First-principles data

Task: estimate the PET-MAD-S 1.6 (machine-learned potential) result for a neutral vacancy on the Zr sublattice (11-fold site) in ZnZr6Sb2 (P31m) (27 atoms per supercell, pure elements as reference).
Answer: defect formation energy 2.86 eV

In the lab, SnZnCu2S4 (I-4) shows a formation enthalpy of -468 kJ/mol (at 298 K, by reaction calorimetry from simple sulphides).
Q: What does r²SCAN-L give for SnZnCu2S4 (Pmc21) (remark: doubtful: it includes the strain energy of another functional's geometry)?
A: The energy of formation is -0.51 eV per atom.